At the PET-OMat-S (machine-learned potential) level, Ta2Pt3 in I4/mmm shows an elastic stiffness coefficient c44 of 108.5 GPa, a Poisson's ratio (Voigt–Reuss–Hill average) of 0.310, a polycrystalline longitudinal sound velocity of 4.285 km s⁻¹, an aggregate shear-wave velocity V_S of 2.249 km s⁻¹ and an elastic Debye temperature θ_D of 295.3 K.
At the HISS level, δ-AuSn in P63/mmc (+3% uniaxial strain along [1-100], other dimensions held) shows a mean density of states in a window of roughly ±0.2 eV centred on E_F of 0.306 states/eV per atom, a mean Fermi velocity ⟨v_F⟩ of 12.00 10⁵ m/s, a ΔE vs. the undeformed cell of 5.953 meV atom⁻¹ and an axial stress under uniaxial loading (tensile positive) of 2.815 GPa.
In experiments on unstrained TiO2 (Pnma), the volume is 11.43 Å³/atom (diffraction). At the GFN1-xTB (tight binding) level, ramsdellite TiO2 in Pnma (+1.2% biaxial strain in the (100) plane) shows an average volume per atom of 10.0 Å^3/atom.
According to MACE-MPA-0 (machine-learned potential), Ni4InSb in C2/m (remark: without LO-TO splitting) has a maximum zone-center phonon frequency (no LO-TO splitting) of 195 cm-1.